Simulation summary

[vdW-DF3-opt2] tetragonal YNi₂B₂C (yttrium nickel borocarbide) in I4/mmm, no. 139: a = 3.527 Å, c = 10.350 Å [lab value: a = 3.533 Å (diffraction)]
[BEEF-vdW] chalcopyrite ZnGeP2 in I-42d: incompressibility = 71 GPa [lab value: bulk modulus = 79 GPa (energy-dispersive x-ray diffraction in a diamond anvil cell)]
[rVV10] wüstite (ferrous oxide) (remark: in its own antiferromagnetic order): net spin moment = 0.00 μ_B/atom
[r2SCAN+D4] Gd4GaSbS9 in Aea2: spin magnetic moment μ_S on the gadolinium atom = 6.97 Bohr magnetons
[HSEsol] beryllonite (sodium beryllium phosphate): a = 8.082 Å, lattice parameter b = 7.761 Å, c = 16.247 Å, crystallographic angle β = 119.76 deg
[r2SCAN+rVV10] Ca2N in R-3m: cohesive energy E_coh = 4.01 eV/atom
[r2SCAN+D3] sphalerite-type cuprous fluoride: net spin moment = 0.00 μ_B/atom
[evGW0] paraelectric SbSI in Pnma, on the r2SCAN+rVV10 structure: theoretical band gap E_g = 2.58 eV [lab value: band gap = 1.88 eV]
[HSEsol] orthorhombic TlTiO(PO₄) (thallium titanyl phosphate) in Pna2₁, no. 33 (remark: of the electrons alone, at long wavelengths): index of refraction (n) = 1.99, birefringence = 0.0658
[BEEF-vdW] TiFe in Pm-3m: ΔH_f = -0.38 eV/atom [lab value: formation enthalpy = -45 kJ/mol (at 298 K, by solution calorimetry)]
[LDA] trigonal Ba₅Ta₄O₁₅ in P3̄m1, no. 164: theoretical band gap E_g = 3.05 eV [lab value: band gap = 3.9 eV (layered perovskite type, powder)]
[B3LYP] lawrencite (FeCl2) in R-3m: average volume per atom = 33.4 Å3/atom [lab value: volume = 21.91 Å³/atom (diffraction)]
[revTPSS] MnP-type nickel monosilicide: average volume per atom = 11.7 Å3/atom [lab value: volume = 12.09 Å³/atom (diffraction)]
[revTPSS] rocksalt neodymium mononitride: a = 5.142 Å [lab value: a = 5.15 Å (NaCl type)]
[BLYP] A15 Nb3Al in Pm-3n: ΔH_f = -0.17 eV/atom [lab value: formation enthalpy = -77 kJ/mol, or -0.2 eV/atom (powder, 298 K, Knudsen effusion vapour pressure)]
[r2SCAN+D3] PrRu4P12 in Im-3: a = 8.041 Å [lab value: a = 8.042 Å (filled skutterudite)]
[revPBE] szomolnokite (FeSO4·H2O) in C2/c: second-order elastic constant C33 = 55.9 GPa, second-order elastic constant C44 = 19.9 GPa, second-order elastic constant C66 = 28.6 GPa
[vdW-DF2] orthorhombic NGO: ΔH_f = -2.82 eV/atom
[MS2] orthorhombic Re₂P in Pnma, no. 62: ΔH_f = -0.26 eV/atom
[HSE06] fluorite cadmium(II) fluoride in Fm3̄m, no. 225, single point on the r2SCAN geometry (remark: on the structure from r²SCAN): ε_inf = 2.51 [lab value: electronic permittivity = 2.4 (fluorite)]
[r2SCAN+rVV10] MnSn2 in I4/mcm: spin magnetic moment μ_S on the manganese atom = 3.51 Bohr magnetons [lab value: ordered moment = 2.33 μB (for Mn)]
[revTPSS] Heusler Pd₂TiIn: average volume per atom = 16.1 Å3/atom
[PBEsol] orthorhombic MoBr₃ (molybdenum tribromide) in Pmmn, no. 59: a = 5.994 Å, lattice parameter b = 11.719 Å, c = 6.791 Å [lab value: a = 6.077, b = 11.442, c = 6.605 Å (X-ray diffraction, on the paper's own axes)]
[MS2] monoclinic Ba₆BiB₃S₁₂ in P2₁/c, no. 14: ΔH_f = -1.56 eV/atom
[r2SCAN+D3] cubic NdB₆ (neodymium hexaboride) in Pm3̄m, no. 221: polycrystalline shear modulus G = 122 GPa, polycrystalline elastic modulus E = 299 GPa, isotropic Poisson's ratio = 0.230, second-order elastic constant C11 = 495 GPa, second-order elastic constant C12 = 29.7 GPa, second-order elastic constant C13 = 29.7 GPa [lab value: C11 = 469 GPa (single crystal, 200 K, ultrasonic), C12 = 73 GPa (single crystal, 200 K, ultrasonic)]
[AM05] hexagonal phosphorus(V) oxide: a = 11.696 Å, c = 14.313 Å [lab value: a = 10.2, c = 13.5 Å (diffraction)]
[r²SCAN] LBO (lithium triborate): cohesive energy E_coh = 6.37 eV/atom
[rVV10] ceria (cerium(IV) oxide) in Fm3̄m, no. 225: second-order elastic constant C33 = 323 GPa, second-order elastic constant C44 = 52.1 GPa, second-order elastic constant C66 = 52.1 GPa [lab value: C44 = 60 GPa (fluorite, single crystal, 298 K)]
[vdW-DF2] tetragonal Tl₄CdI₆ in P4/mnc, no. 128: average volume per atom = 43.1 Å3/atom [lab value: volume = 37.12 Å³/atom (diffraction)]
[rVV10] rhombohedral Li₂MoO₄ (dilithium molybdate) in R3̄, no. 148: ΔH_f = -2.34 eV/atom [lab value: formation enthalpy = -1520 kJ/mol (298.15 K, National Bureau of Standards evaluation of thermochemical measurements)]
[vdW-DF-cx] hexagonal Pr₃Ga₃Ge₂O₁₀S₃ in P6̄2c, no. 190: ΔH_f = -2.21 eV/atom
[LAK] Co3Sn2S2 in R-3m: net spin moment = 0.58 μ_B/atom [lab value: saturation moment per atom = 0.124 μB (shandite, single crystal)]